Simulation summary

formula  symmetry  case  theory  remark  result  measured
Mg5S4Te  R3m  -  PET-MAD-S 1.6 (machine-learned potential)  -  Hill shear modulus 19.44 GPa; Hill-averaged Young's modulus 51.89 GPa; C11 84.26 GPa; C12 37.97 GPa; C13 34.14 GPa; C33 89.34 GPa  -
In4Ga3AlN8  Pm  -  PET-OMAD-S (machine-learned potential)  -  Hill shear modulus 70.63 GPa; Hill-averaged Young's modulus 183.6 GPa  -
Zn3InScO6  R3m, #160  -  SevenNet-0 (machine-learned potential)  -  Hill shear modulus 44.17 GPa; Hill-averaged Young's modulus 119.8 GPa; C11 213.6 GPa; C12 133.0 GPa; C13 87.30 GPa; C33 207.1 GPa  -
InAg7O4  C2/m  -  DFT-PBE  -  Hill shear modulus 3.49 GPa; Hill-averaged Young's modulus 10.24 GPa; Poisson's ratio (Voigt–Reuss–Hill average) 0.469; longitudinal sound velocity vl (polycrystalline) 2.977 km s⁻¹; aggregate shear-wave velocity VS 0.721 km s⁻¹; Debye temperature from elastic wave velocities 91.44 K  -
HfNb  Cm, #8  -  PET-MAD-S 1.6 (machine-learned potential)  -  Hill shear modulus 28.75 GPa; Hill-averaged Young's modulus 78.97 GPa  -
HfGeO4  I-4m2  -  CHGNet 0.3.0 (machine-learned potential)  -  Hill shear modulus 30.51 GPa; Hill-averaged Young's modulus 86.75 GPa; C11 255.5 GPa; C12 141.4 GPa; C13 150.0 GPa; C33 268.9 GPa  -
GaAlNP  P3m1  -  DFT-PBEsol  -  Hill shear modulus 49.19 GPa; Hill-averaged Young's modulus 128.4 GPa; C11 160.5 GPa; C12 82.69 GPa; C13 64.44 GPa; C33 254.2 GPa  -
Al2AsBi  P3m1, #156  fixed Al2AsSb cell  PET-MAD-S 1.6 (machine-learned potential)  -  Hill shear modulus 29.28 GPa; Hill-averaged Young's modulus 76.35 GPa; C11 103.5 GPa; C12 48.03 GPa; C13 36.61 GPa; C33 135.2 GPa  -
CdZnW2O8  P2  -  PET-MAD-S 1.6 (machine-learned potential)  -  Hill shear modulus 34.98 GPa; Hill-averaged Young's modulus 96.50 GPa; Poisson's ratio (Voigt–Reuss–Hill average) 0.380; longitudinal sound velocity vl (polycrystalline) 4.765 km s⁻¹; aggregate shear-wave velocity VS 2.100 km s⁻¹; Debye temperature from elastic wave velocities 310.4 K  -
InAlAsSb  Pmm2  on the lattice of InGaAsSb  PET-OMat-S (machine-learned potential)  -  Hill shear modulus 26.20 GPa; Hill-averaged Young's modulus 66.44 GPa  -
diamond cubic Si  Fd-3m  -  DFT-PBE  -  Hill shear modulus 62.69 GPa; Hill-averaged Young's modulus 152.3 GPa; C11 153.2 GPa; C12 56.81 GPa; C44 74.76 GPa  shear modulus 66.6 GPa (isotropic aggregate from single-crystal elastic constants), Young's modulus 163 GPa (single crystal, listed for {111} crack plane), C11 166 GPa (diamond, ultrasonic wave propagation), C12 63.9 GPa (diamond, 300 K), C44 80 GPa (single crystal, 300 K)
wurtzite GaAs  P63mc  -  DFT (LDA)  -  Hill shear modulus 45.39 GPa; Hill-averaged Young's modulus 112.9 GPa; C11 140.2 GPa; C12 47.32 GPa; C13 30.72 GPa  GaAs (F-43m): shear modulus 46.6 GPa, Young's modulus 116 GPa
FePdCo2  P4/mmm  -  PET-OMat-S (machine-learned potential)  -  Hill shear modulus 76.87 GPa; Hill-averaged Young's modulus 200.3 GPa; C11 234.2 GPa; C12 157.2 GPa; C13 134.3 GPa; C33 211.7 GPa  -
β-InSe  P63/mmc  -  PET-OMat-S+D3(BJ) (machine-learned potential)  -  Hill shear modulus 14.26 GPa; Hill-averaged Young's modulus 36.53 GPa; C11 61.25 GPa; C12 22.18 GPa; C13 13.06 GPa; C33 39.57 GPa  -
ordered ZnSe0.5Te0.5  P3m1, #156  -  PET-MAD-S 1.6 (machine-learned potential)  -  Hill shear modulus 25.81 GPa; Hill-averaged Young's modulus 66.55 GPa; C11 87.97 GPa; C12 36.46 GPa; C13 29.62 GPa; C33 106.7 GPa  -
Ru3RhAl4  Im-3m, #229  -  PET-OMat-S (machine-learned potential)  -  Hill shear modulus 100.0 GPa; Hill-averaged Young's modulus 256.1 GPa; C11 299.9 GPa; C12 141.4 GPa; C44 116.9 GPa; Poisson's ratio (Voigt–Reuss–Hill average) 0.280  -
Be12Zr  I4/mmm, #139  -  PET-OMat-S (machine-learned potential)  -  Hill shear modulus 123.7 GPa; Hill-averaged Young's modulus 275.2 GPa; C11 340.0 GPa; C12 -12.60 GPa; C13 42.21 GPa; C33 243.2 GPa  -
fcc Ir  Fm-3m  -  CHGNet 0.3.0 (machine-learned potential)  -  Hill shear modulus 76.35 GPa; Hill-averaged Young's modulus 213.6 GPa; C11 432.8 GPa; C12 310.0 GPa; C44 88.32 GPa; Poisson's ratio (Voigt–Reuss–Hill average) 0.399  shear modulus 208 GPa (293 K), Young's modulus 528 GPa (fcc), C11 580 GPa (fcc, 298 K), C12 242 GPa (fcc, 298 K), C44 270 GPa (0 K), Poisson's ratio 0.26 (fcc, 298 K, annealed)
In2BiBr  Imm2  -  PET-OMat-S (machine-learned potential)  doubtful: it relaxed to a cell whose proportions differ from the given one's by over 8%  Hill shear modulus 8.09 GPa; Hill-averaged Young's modulus 22.26 GPa; Poisson's ratio (Voigt–Reuss–Hill average) 0.376; longitudinal sound velocity vl (polycrystalline) 2.474 km s⁻¹; aggregate shear-wave velocity VS 1.104 km s⁻¹; Debye temperature from elastic wave velocities 116.3 K  -
ordered HgS0.25Se0.25Te0.5  Pm, #6  -  Stillinger-Weber (force field)  -  Hill shear modulus 16.12 GPa; Hill-averaged Young's modulus 43.55 GPa; Poisson's ratio (Voigt–Reuss–Hill average) 0.350; longitudinal sound velocity vl (polycrystalline) 2.938 km s⁻¹; aggregate shear-wave velocity VS 1.410 km s⁻¹; Debye temperature from elastic wave velocities 152.1 K  -
Fe3InO6  R3  -  PET-OMat-S (machine-learned potential)  -  Hill shear modulus 69.10 GPa; Hill-averaged Young's modulus 182.8 GPa; C11 293.7 GPa; C12 141.5 GPa; C13 118.6 GPa; C33 222.8 GPa  -
Co3Cu3Al2  R-3m, #166  -  SevenNet-l3i5 (machine-learned potential)  -  Hill shear modulus 39.98 GPa; Hill-averaged Young's modulus 111.6 GPa; C11 299.7 GPa; C12 145.6 GPa; C13 98.41 GPa; C33 316.6 GPa  -
rock-salt ZnO  Fm-3m  -  PBEsol+D3  -  Hill shear modulus 88.73 GPa; Hill-averaged Young's modulus 232.7 GPa; relative total energy (P42/mnm phase taken as zero) -34.75 meV/atom; Poisson's ratio (Voigt–Reuss–Hill average) 0.311; longitudinal sound velocity vl (polycrystalline) 6.737 km s⁻¹  ZnO (P63mc): longitudinal speed of sound 6.33 km/s; ZnO (hexagonal, P63mc): Young's modulus 122 GPa (polycrystal, 293 K), Poisson's ratio 0.358 (293 K, polycrystal average from single-crystal data); ZnO (wurtzite, P63mc): shear modulus 46 GPa (Voigt average from measured single-crystal stiffnesses)
Pb5Ge7  C2, #5  -  PET-OMat-S (machine-learned potential)  doubtful: it relaxed to a cell whose proportions differ from the given one's by over 8%  Hill shear modulus 4.42 GPa; Hill-averaged Young's modulus 12.77 GPa; Poisson's ratio (Voigt–Reuss–Hill average) 0.446; longitudinal sound velocity vl (polycrystalline) 2.380 km s⁻¹; aggregate shear-wave velocity VS 0.742 km s⁻¹; Debye temperature from elastic wave velocities 84.26 K  -
Lu2Pb2O7  C2/m  -  SevenNet-l3i5 (machine-learned potential)  -  Hill shear modulus 19.38 GPa; Hill-averaged Young's modulus 54.08 GPa; Poisson's ratio (Voigt–Reuss–Hill average) 0.396; longitudinal sound velocity vl (polycrystalline) 3.795 km s⁻¹; aggregate shear-wave velocity VS 1.578 km s⁻¹; Debye temperature from elastic wave velocities 206.7 K  -
HgSnSiO  R3m, #160  -  SevenNet-l3i5 (machine-learned potential)  -  Hill shear modulus 14.26 GPa; Hill-averaged Young's modulus 39.17 GPa; C11 66.50 GPa; C12 36.79 GPa; C13 44.03 GPa; C33 88.57 GPa  -
In2PAs  F-43m  -  MACE-MPA-0 (machine-learned potential)  -  Hill shear modulus 24.12 GPa; Hill-averaged Young's modulus 63.85 GPa; ω_max(Γ) of the simulation cell 308.1 cm^-1; energy difference ΔE with respect to the R3m ordered configuration 0.263 meV/atom; Poisson's ratio (Voigt–Reuss–Hill average) 0.324; theoretical Vickers hardness (Hv, empirical model) 3.642 GPa  -
Cd3SSe2  I-4m2  -  revPBE+D3(BJ)  -  Hill shear modulus 11.92 GPa; Hill-averaged Young's modulus 33.28 GPa; C11 74.77 GPa; C12 37.30 GPa; C13 48.73 GPa  -
TiMo2  P-3m1, #164  -  MACE-MPA-0 (machine-learned potential)  -  Hill shear modulus 73.55 GPa; Hill-averaged Young's modulus 197.6 GPa; C11 304.0 GPa; C12 154.3 GPa; C13 173.8 GPa; C33 280.0 GPa  -
bcc tungsten  -  -  SevenNet-0 (machine-learned potential)  -  Hill shear modulus 31.34 GPa; Hill-averaged Young's modulus 90.87 GPa; C11 366.9 GPa; C12 267.1 GPa; C44 22.75 GPa; Poisson's ratio (Voigt–Reuss–Hill average) 0.450  shear modulus 150 GPa (approximate), Young's modulus 400 GPa (bulk), C11 523.3 GPa (single crystal, 300 K, adiabatic), C12 198 GPa (cubic, single crystal, 293 K), C44 151 GPa (bcc, single crystal, 298 K), Poisson's ratio 0.28 (wire)
Ti2CuAl2  R3m  -  PET-OMat-S (machine-learned potential)  -  Hill shear modulus 23.64 GPa; Hill-averaged Young's modulus 65.68 GPa; C11 121.8 GPa; C12 94.68 GPa; C13 61.93 GPa; C33 216.7 GPa  -
CuCr4VS8  F-43m  -  SevenNet-l3i5 (machine-learned potential)  not the ground state  Hill shear modulus 34.51 GPa; Hill-averaged Young's modulus 91.76 GPa; C11 132.8 GPa; C12 68.08 GPa; C44 36.04 GPa; Poisson's ratio (Voigt–Reuss–Hill average) 0.329  -